formula & space group & case & theory & volume [Å³ per atom] & lab value \\
\hline
trigonal Cd$_2$AsCl & P3m1, no. 156 & uniaxially strained by -1% along [0001] & PW91 & 30.8 & - \\
Ba3SrZr2Nb2O12 & I4mm & +1% uniaxial strain along [001] & PBEsol & 14.0 & - \\
WMoGe2Si2 & C2/m & -0.75% biaxial strain in the (010) plane & PET-OMAD-S (machine-learned potential) & 13.9 & - \\
orthorhombic silicon carbide & Imm2, no. 44 & - & PET-OMat-S (machine-learned potential) & 11.1 & SiC (24-layer polytype, R3m): volume = 10.37 Å³/atom (diffraction) \\
cubic Pt$_2$BeGa & Fm$\bar{3}$m, no. 225 & - & PBEsol & 13.1 & - \\
YbSi & Cmcm & +1.6% uniaxial strain along [100] & PBEsol & 22.5 & - \\
cubic Co$_3$PbC & Pm$\bar{3}$m, no. 221 & - & PBEsol & 11.4 & - \\
B-niobium(V) oxide & C2/c, no. 15 & - & MACE-MPA-0 (machine-learned potential) & 12.8 & volume = 11.91 Å³/atom (diffraction) \\
orthorhombic GaTa & Cmmm, no. 65 & uniaxially strained by +1.5% along [010] & MACE-MPA-0 (machine-learned potential) & 16.8 & - \\
InGaN2 & P-6m2 & - & PBE & 13.6 & - \\
MgEu & Pm-3m & -2% uniaxial strain along [001] & PET-OMat-S (machine-learned potential) & 31.9 & - \\
monoclinic Ba$_3$Al$_2$TiO$_8$ & Cm, no. 8 & - & PBEsol & 14.4 & - \\
vacancy-ordered double perovskite rubidium hexachlorostannate & - & - & AM05 & 30.4 & volume = 28.94 Å³/atom (diffraction) \\
akimotoite (magnesium metasilicate) & - & - & BLYP & 9.2 & volume = 8.75 Å³/atom (diffraction) \\
β-cobalt aluminide & - & - & PBE & 11.7 & - \\
rutile MgF2 & P42/mnm & - & PBE+D3(BJ) & 11.2 & volume = 10.73 Å³/atom (diffraction) \\